DFT results

vdW-DF-cx predicts that Mg2Ag3In(10-10) (P-3m1, #164) (film thickness 16.2 Å) has a N(E) within ~0.2 eV of E_F of 0.306 states/eV per atom.

WC gives MnFe8 (I4/mmm) a N(E) within ~0.2 eV of E_F of 1.020 states/eV per atom, a spin polarization P close to the Fermi level of 43.10 % and a maximum spin magnetic moment on a single atom of 2.075 μB.

When Mo2Se3Te (alloy, P63/mmc) is measured, the optical gap is 1.42 eV (1 layer, photoluminescence peak). HSE12s gives a two-dimensional crystal of Mo2Se3Te (P2/m, #10) (3L) a calculated band-gap energy of 1.3 eV.

PET-MAD-S 1.6 (machine-learned potential) predicts that WAs2(010) (C2/m, #12) (film thickness 4.9 Å) has a specific surface energy of 1.6 J/m².